Computed values

FeCoAgPb (F-43m), at 12 GPa | PBE (remark: doubtful) | D(E) averaged from about 0.2 eV below to about 0.2 eV above EF: 0.461 states/eV per atom | spin polarization ratio near the Fermi energy: -15.25 %
KMgSb (P4/nmm, #129), ε_biax = -3% in the (001) plane | rSCAN | V/N: 30.8 Å³/atom; vs lab value: unstrained KMgSb (P4/nmm): volume 31.65 Å³/atom (diffraction)
Y2HfTiO7 (Cm, #8), -3% biaxial strain parallel to (010), zero out-of-plane strain | HSE03 | calculated minimum direct band gap: 5.754 eV
SnTe, sheet, -0.75% uniaxial strain in its plane, at right angles to a shortest lattice vector | PBE (remark: doubtful: the k-points may have missed a band edge, or a crossing of bands) | ionization potential: 4.08 eV
hexagonal La2O3, ε_biax = -4.5% in the (11-20) plane | r2SCAN | conduction-band effective mass: 1.09 m0
pyrochlore Lu2Zr2O7 (Fd-3m) | MACE-MPA-0 (machine-learned potential) | VRH shear modulus G: 87.05 GPa | VRH-averaged elastic modulus E: 222.3 GPa | C11: 314.9 GPa | C12: 91.57 GPa | C44: 73.64 GPa | Poisson's ratio (Voigt–Reuss–Hill average): 0.277
Li7NbAs4 (C2/c) | PBEsol (remark: doubtful) | directional harmonic mean hole mass ⟨1/mh*⟩⁻¹: 0.927 m0
InGaAl2N4 (P-42m, #111) | PBEsol | formation enthalpy: -0.98 eV/atom
CoCrS2Br2, 2D sheet, in-plane εxx = εyy = -1% | PET-OMat-S (machine-learned potential) | total energy per atom referenced to zero strain: 1.711 meV per atom | average in-plane stress σ2D (+ tensile, − compressive): -1.042 N/m
hawleyite (CdS) | PBE (remark: without LO-TO splitting) | highest phonon wavenumber at q = 0 (without LO–TO splitting): 218 cm^-1; vs lab value: CdS (F-43m): highest zone-centre phonon 246 cm⁻¹ (film, 4.1 nm, 100 K, in situ resonant Raman)
half-Heusler MgAuSn, under an applied pressure of 4.5 GPa | PBE (remark: without LO-TO splitting) | highest phonon wavenumber at q = 0 (without LO–TO splitting): 220 cm^-1
ZrPtSi (Pnma, #62) | PBEsol | B0: 200 GPa
ScN (Fm-3m, #225), at the lattice parameters of InN | PET-OMat-S (machine-learned potential) | longitudinal wave speed cL in a polycrystal: 8.098 km s⁻¹ | transverse acoustic velocity vT in polycrystalline form: 5.174 km s⁻¹ | Debye characteristic temperature from elastic data: 718.1 K; vs lab value: unstrained ScN (Fm-3m): Debye temperature 721 K
Ga2S2Te (I41md, #109), ε_biax = +2.4% in the (001) plane | PBEsol | calculated electronic band gap: 2.03 eV
LiSbTe2 (Fd-3m) | PET-OMat-S (machine-learned potential) | formation enthalpy: -0.45 eV/atom
monoclinic Na2CO3, ε_biax = +1.5% in the (001) plane | r2SCAN (remark: doubtful) | directional harmonic mean hole mass ⟨1/mh*⟩⁻¹: 3.306 m0